First-principles data

MnO3Cl in Cmc21, at 4 GPa
functional: mBJ
computed band gap: 2.2 eV

Sn3InNi2 in Pn-3m
functional: AM05
computed band gap: 0.0 eV

Kr in Fm-3m
functional: DSH
computed band gap: 12.4 eV
experiment: Kr (solid, Fm-3m): band gap = 11.61 eV

zircon VScO4
functional: TASK
computed band gap: 3.5 eV
experiment: optical gap = 3.49 eV (77 K, lowest band of the luminescence excitation spectrum)

Pd4OsSc5 in P4/mmm
functional: HISS
computed band gap: 0.0 eV

SnY2Te4 in Cm, at 0.5 GPa
functional: TASK
computed band gap: 1.3 eV

Sn2GaAlBa2H2 in P3m1
functional: LDA
computed band gap: 0.4 eV

CO2-I
functional: DSH
computed band gap: 12.3 eV